Calculated properties

FeRu2In [No. 166] by PBEsol => bulk modulus 215 GPa
L12 Fe3Pt [No. 221], (111) in-plane biaxial strain of -1.5% by r²SCAN => net moment 2.32 μB/atom; vs observed: unstrained Fe0.75Pt0.25 (Pm-3m): saturation moment per atom 2.15 μB